Formula & Space group & Method & Remark & Result & experiment \\
\hline
TaHf4N4 & I4/m & r²SCAN & - & single-crystal elastic constant C11 501 GPa; single-crystal elastic constant C12 186 GPa; single-crystal elastic constant C13 122 GPa; single-crystal elastic constant C33 507 GPa; single-crystal elastic constant C44 136 GPa; single-crystal elastic constant C66 167 GPa & - \\
GaPt6Y2 & C2/m & r²SCAN & - & single-crystal elastic constant C44 27.9 GPa; single-crystal elastic constant C55 45.8 GPa; single-crystal elastic constant C66 83.5 GPa; single-crystal elastic constant C15 7.2 GPa; single-crystal elastic constant C25 -3.3 GPa; single-crystal elastic constant C35 13.5 GPa & - \\
InCu2IrSc4 & R-3m & r²SCAN & - & single-crystal elastic constant C11 163 GPa; single-crystal elastic constant C12 86.5 GPa; single-crystal elastic constant C13 58.6 GPa; single-crystal elastic constant C33 194 GPa; single-crystal elastic constant C44 40.1 GPa; single-crystal elastic constant C14 -9.3 GPa & - \\
Ga9Pt2Tm3 & Immm & r²SCAN & - & single-crystal elastic constant C44 74.7 GPa; single-crystal elastic constant C55 82.7 GPa; single-crystal elastic constant C66 35.6 GPa & - \\
Ca3Sr2Si7 & P-62m & r²SCAN & - & single-crystal elastic constant C11 112 GPa; single-crystal elastic constant C12 30.3 GPa; single-crystal elastic constant C13 29.9 GPa; single-crystal elastic constant C33 129 GPa; single-crystal elastic constant C44 36.9 GPa & - \\
PrMnSi2 & Cmcm & r²SCAN & - & single-crystal elastic constant C44 75.7 GPa; single-crystal elastic constant C55 73.9 GPa; single-crystal elastic constant C66 82.2 GPa & - \\
InZn4Sr2Ge3 & P-4m2 & r²SCAN & - & single-crystal elastic constant C11 102 GPa; single-crystal elastic constant C12 42.3 GPa; single-crystal elastic constant C13 36.0 GPa; single-crystal elastic constant C33 124 GPa; single-crystal elastic constant C44 32.4 GPa; single-crystal elastic constant C66 37.4 GPa & - \\
Ir3RuLa2As4 & P-4m2 & r²SCAN & - & single-crystal elastic constant C11 243 GPa; single-crystal elastic constant C12 119 GPa; single-crystal elastic constant C13 120 GPa; single-crystal elastic constant C33 253 GPa; single-crystal elastic constant C44 76.3 GPa; single-crystal elastic constant C66 73.4 GPa & - \\
YMg6Ag4 & P-6m2 & r²SCAN & - & single-crystal elastic constant C11 75.7 GPa; single-crystal elastic constant C12 48.2 GPa; single-crystal elastic constant C13 52.7 GPa; single-crystal elastic constant C33 72.8 GPa; single-crystal elastic constant C44 30.0 GPa & - \\
Sc6CuZn5 & Cmmm & r²SCAN & - & single-crystal elastic constant C11 164 GPa; single-crystal elastic constant C12 23.5 GPa; single-crystal elastic constant C13 66.1 GPa; single-crystal elastic constant C22 165 GPa; single-crystal elastic constant C23 65.4 GPa; single-crystal elastic constant C33 121 GPa & - \\
CrLaTeO6 & P-31c & r²SCAN+U & - & single-crystal elastic constant C11 261 GPa; single-crystal elastic constant C12 125 GPa; single-crystal elastic constant C13 97.7 GPa; single-crystal elastic constant C33 185 GPa; single-crystal elastic constant C44 61.2 GPa; single-crystal elastic constant C15 24.5 GPa & - \\
Fe4LuGe2 & Pnnm & r²SCAN & - & single-crystal elastic constant C11 163 GPa; single-crystal elastic constant C12 87.3 GPa; single-crystal elastic constant C13 111 GPa; single-crystal elastic constant C22 199 GPa; single-crystal elastic constant C23 68.2 GPa; single-crystal elastic constant C33 252 GPa & - \\
Ga2Ba2Ge & C2/m & r²SCAN & - & single-crystal elastic constant C11 63.0 GPa; single-crystal elastic constant C12 20.8 GPa; single-crystal elastic constant C13 21.1 GPa; single-crystal elastic constant C22 68.2 GPa; single-crystal elastic constant C23 22.5 GPa; single-crystal elastic constant C33 55.7 GPa & - \\
NbVIr2Ge2 & Pm & r²SCAN & - & single-crystal elastic constant C11 319 GPa; single-crystal elastic constant C12 127 GPa; single-crystal elastic constant C13 165 GPa; single-crystal elastic constant C22 321 GPa; single-crystal elastic constant C23 164 GPa; single-crystal elastic constant C33 282 GPa & - \\
WInSrBaO6 & C2/c & r²SCAN+U & - & single-crystal elastic constant C44 58.4 GPa; single-crystal elastic constant C55 70.3 GPa; single-crystal elastic constant C66 61.0 GPa; single-crystal elastic constant C15 -4.9 GPa; single-crystal elastic constant C25 2.3 GPa; single-crystal elastic constant C35 1.7 GPa & - \\
Bi3InSe6 & Cmc21 & r²SCAN+rVV10 & - & single-crystal elastic constant C44 11.7 GPa; single-crystal elastic constant C55 15.1 GPa; single-crystal elastic constant C66 11.0 GPa & - \\
ordered Mg0.5Zn0.5SiO3 & C2/c & r²SCAN & - & single-crystal elastic constant C44 83.1 GPa; single-crystal elastic constant C55 55.9 GPa; single-crystal elastic constant C66 65.9 GPa; single-crystal elastic constant C15 25.7 GPa; single-crystal elastic constant C25 25.5 GPa; single-crystal elastic constant C35 27.4 GPa & - \\
NaCl-type YS & - & r²SCAN & - & single-crystal elastic constant C11 243 GPa; single-crystal elastic constant C12 29.0 GPa; single-crystal elastic constant C44 26.5 GPa & C11 = 250 GPa, C12 = 20 GPa, C44 = 30 GPa \\
ordered Hf0.5Ti0.5Pd2 & C2/m & r²SCAN & - & single-crystal elastic constant C46 -6.3 GPa & - \\
C3H10CaCl2N2O4 & P-1 & r²SCAN+rVV10 & - & single-crystal elastic constant C44 13.5 GPa; single-crystal elastic constant C55 10.1 GPa; single-crystal elastic constant C66 12.2 GPa; single-crystal elastic constant C14 -0.5 GPa; single-crystal elastic constant C15 2.6 GPa; single-crystal elastic constant C16 -5.9 GPa & - \\
NbFeIr & Imma & r²SCAN & - & single-crystal elastic constant C11 372 GPa; single-crystal elastic constant C12 136 GPa; single-crystal elastic constant C13 193 GPa; single-crystal elastic constant C22 434 GPa; single-crystal elastic constant C23 156 GPa; single-crystal elastic constant C33 369 GPa & - \\
C6H10Cl2Cu2N2O2 & C2/c & r²SCAN+rVV10 & elastically unstable & single-crystal elastic constant C44 0.7 GPa; single-crystal elastic constant C55 5.3 GPa; single-crystal elastic constant C66 5.2 GPa; single-crystal elastic constant C15 -4.7 GPa; single-crystal elastic constant C25 2.2 GPa; single-crystal elastic constant C35 2.1 GPa & - \\
Sn2AgGeTe4 & P2/m & r²SCAN+rVV10 & - & single-crystal elastic constant C46 15.2 GPa & - \\
V2Co3Al & Cmmm & r²SCAN & - & single-crystal elastic constant C11 373 GPa; single-crystal elastic constant C12 97.4 GPa; single-crystal elastic constant C13 138 GPa; single-crystal elastic constant C22 375 GPa; single-crystal elastic constant C23 150 GPa; single-crystal elastic constant C33 300 GPa & - \\
C6H6N2O3 & P-1 & r²SCAN+rVV10 & - & single-crystal elastic constant C24 -2.6 GPa; single-crystal elastic constant C25 -0.6 GPa; single-crystal elastic constant C26 0.5 GPa; single-crystal elastic constant C34 10.1 GPa; single-crystal elastic constant C35 1.9 GPa; single-crystal elastic constant C36 -1.1 GPa & - \\
Zr4C3As & P63/mmc & r²SCAN & - & single-crystal elastic constant C11 357 GPa; single-crystal elastic constant C12 105 GPa; single-crystal elastic constant C13 120 GPa; single-crystal elastic constant C33 361 GPa; single-crystal elastic constant C44 155 GPa & - \\
Sc7CoBr12 & R-3 & r²SCAN+rVV10 & - & single-crystal elastic constant C15 0.1 GPa & - \\
SnPdY & Pnma & r²SCAN & - & single-crystal elastic constant C11 151 GPa; single-crystal elastic constant C12 50.3 GPa; single-crystal elastic constant C13 59.7 GPa; single-crystal elastic constant C22 169 GPa; single-crystal elastic constant C23 105 GPa; single-crystal elastic constant C33 165 GPa & - \\
IrMoTi3 & Cmcm & r²SCAN & - & single-crystal elastic constant C44 75.6 GPa; single-crystal elastic constant C55 131 GPa; single-crystal elastic constant C66 76.9 GPa & - \\
PdRh3B2 & Pm & r²SCAN & - & single-crystal elastic constant C44 50.6 GPa; single-crystal elastic constant C55 69.6 GPa; single-crystal elastic constant C66 106 GPa; single-crystal elastic constant C15 -3.2 GPa; single-crystal elastic constant C25 6.1 GPa; single-crystal elastic constant C35 19.9 GPa & - \\
AgRh2Mg8 & C2/m & r²SCAN & - & single-crystal elastic constant C11 107 GPa; single-crystal elastic constant C12 48.6 GPa; single-crystal elastic constant C13 28.6 GPa; single-crystal elastic constant C22 105 GPa; single-crystal elastic constant C23 43.7 GPa; single-crystal elastic constant C33 119 GPa & - \\
TaNi2S3 & P21/m & r²SCAN+rVV10 & - & single-crystal elastic constant C46 27.6 GPa & - \\